Compound & Symmetry & Case & Functional & Remark & Result & lab value \\
\hline
gamma TiAl & - & ε_[100] = -1%, uniaxial & revTPSS & - & average volume per atom 16 Å³ per atom & - \\
Hg1 P2 Rb4 & R-3m, rhombohedral & - & DFT (PBEsol) & - & mass density 3.686 g/cm³; average distance from each atom to its closest neighbor 2.974 angstrom; lattice parameter a 5.857 angstrom; c 27.50 angstrom; average first-shell bond length around the Rb site 3.749 angstrom & - \\
Mo2 Si4 W1 Zr1 & Pmm2, orthorhombic & - & PET-OMat-S (machine-learned potential) & - & ΔEf -0.2 eV atom⁻¹ & - \\
As5 Ga2 In4 P1 & P3m1, trigonal & at 3 GPa & MACE-MPA-0 (machine-learned potential) & - & average volume per atom 26 Å³ per atom & - \\
Sn2MgO3 & P4/nmm & - & HSE06 hybrid DFT & - & calculated minimum direct energy gap 2.582 eV & - \\
Ga1 In5 Sb6 & P-4m2, tetragonal & - & PET-MAD-S 1.6+D3(BJ) (machine-learned potential) & - & frequency of the lowest Γ-point optical mode (negative values denote imaginary frequencies) 33.92 cm-1 & - \\
ordered LiCl0.5Br0.5 & P3m1, trigonal & (0001)-plane biaxial strain: -1% & revPBE+D3(BJ) & - & calculated band gap Eg 5.5 eV & - \\
P1 S4 V1 & - & freestanding sheet & r²SCAN+rVV10 & - & density of electronic states g(E) within roughly 0.2 eV on either side of the Fermi level 0.311 states/eV per atom & - \\
kalsilite (KAlSiO4) & P63, hexagonal & - & DFT (PBEsol) & - & calculated band gap Eg 4.5 eV & - \\
wurtzite SiGe & P63mc & -2.25% uniaxial strain along [1-100] & DFT (PBEsol) & - & lattice parameter a 3.840 angstrom; c 6.457 angstrom; mass density 3.999 g/cm³; average distance from each atom to its closest neighbor 2.369 angstrom; distance from silicon to the closest atom in its first coordination shell 2.369 angstrom; longest Si–X distance (X = first-shell neighbor) 2.406 angstrom & - \\
Al1 Bi1 O3 & P4mm, tetragonal & in the BiRuO3 lattice & rev-vdW-DF2 & - & average distance from each atom to its closest neighbor 2.047 angstrom; average Al-site bond length (6 nearest neighbors) 2.009 angstrom & - \\
cubic GaN & - & (110) biaxial strain, ε∥ = +3%, ε⊥ = 0 & GW (G₀W₀@PBEsol) & - & calculated band gap Eg 2.3 eV & unstrained GaN (sphalerite, F-43m): band gap = 3.27 eV \\
fluorite-type CoSi2 & Fm-3m & - & SevenNet-0 (machine-learned potential) & - & average volume per atom 13 Å³ per atom & volume = 12.87 Å³/atom (diffraction) \\
ordered Si0.375Ge0.625 & P-43m, cubic & (001)-plane biaxial strain: +1% & GW (G₀W₀@PBE) & - & calculated band gap Eg 0.7 eV & - \\
ordered AlAs0.5Sb0.5 & R3m, rhombohedral & (0001)-plane biaxial strain: +0.8% & r2SCAN meta-GGA & - & hole effective mass (harmonic mean over directions) 0.214 mₑ & - \\
Na1 Pb1 & R-3m, rhombohedral & - & PET-MAD-S 1.6 (machine-learned potential) & - & ΔEf -0.2 eV atom⁻¹ & Na1 Pb1 (I41/acd): formation enthalpy = -11 kcal/mol (298 K) \\
chalcopyrite CuGaSe2 & - & - & MACE-MPA-0 (machine-learned potential) & - & average volume per atom 23 Å³ per atom & volume = 21.76 Å³/atom (293 K, diffraction) \\
Cu1 Ni1 Zn2 & Pmmm, orthorhombic & (010)-plane biaxial strain: +2.4% & r2SCAN meta-GGA & - & density of electronic states g(E) within roughly 0.2 eV on either side of the Fermi level 0.377 states/eV per atom; average Fermi velocity 7.093 10⁵ m/s; strain energy per atom 1.865 meV atom⁻¹; average of the two in-plane principal stresses (tension taken as positive) 0.399 GPa & - \\
Al6 Co2 Rh1 Ru3 & Cmmm, orthorhombic & - & r²SCAN+rVV10 & - & density of electronic states g(E) within roughly 0.4 eV on either side of the Fermi level 0.516 states/eV per atom & - \\
F1 I1 Ni1 & - & freestanding sheet & DFT (PBEsol) & - & frequency of the lowest Γ-point optical mode (negative values denote imaginary frequencies) 114.3 cm-1 & - \\
In1 O6 Sr2 Ta1 & C2/m, monoclinic & - & DFT-LDA & doubtful: it includes the strain energy of another functional's geometry & ΔEf -3.1 eV atom⁻¹ & - \\
InGa3N4 & P3m1 & -1% uniaxial strain along [0001] & HSE06@PBE & - & calculated band gap Eg 1.9 eV & InGa3N4 (alloy, P63mc): band gap = 2.55 eV (film, 105 nm, 295 K, optical transmission) \\
Cd3 Ni4 Si3 & Pm, monoclinic & - & DFT (PBE) & - & density of electronic states g(E) within roughly 0.2 eV on either side of the Fermi level 0.282 states/eV per atom & - \\
Hf1 O8 Si1 Zr2 & C2/m, monoclinic & ε_[100] = -1%, uniaxial & MS2 & - & hole effective mass (harmonic mean over directions) 2.483 mₑ; strain energy per atom 0.586 meV atom⁻¹; uniaxial stress σ (positive in tension) -1.458 GPa & - \\
ordered AlSe0.5S0.5 & - & freestanding sheet & DFT (PBEsol) & doubtful & average distance from each atom to its closest neighbor 2.384 angstrom & - \\
awaruite (Ni3Fe) & - & in the Ni3Al lattice & revPBE & - & calculated band gap Eg 0.0 eV & - \\
La2BiAlO6 & P4/mmm & - & MACE-MPA-0 (machine-learned potential) & - & frequency of the lowest Γ-point optical mode (negative values denote imaginary frequencies) -261.4 cm-1 & - \\
Al1 Ga1 In1 P3 & P3m1, trigonal & - & DFT (PBEsol) & - & frequency of the lowest Γ-point optical mode (negative values denote imaginary frequencies) 59.16 cm-1 & - \\
alpha-PbF2 & - & (010)-plane biaxial strain: +0.5% & DFT (PBEsol) & without LO-TO splitting & highest optical phonon frequency at Γ 348 cm-1 & unstrained PbF2 (Fm-3m): highest zone-centre phonon = 257 cm⁻¹ (300 K, Raman scattering) \\
Ca3 Pb1 & Pm-3m, cubic & - & DFT-LDA & - & average volume per atom 29 Å³ per atom & - \\
Al1 B3 N2 P2 & R3m, rhombohedral & - & DFT (PBEsol) & - & mass density 3.119 g/cm³; average distance from each atom to its closest neighbor 1.794 angstrom; lattice parameter a 3.044 angstrom; c 29.73 angstrom; average P-site bond length (4 nearest neighbors) 1.910 angstrom & - \\
Ag2 Au1 Bi2 & Cmce, orthorhombic & (100)-plane biaxial strain: -1.2% & DFT (PBEsol) & doubtful & density of electronic states g(E) within roughly 0.2 eV on either side of the Fermi level 0.423 states/eV per atom & - \\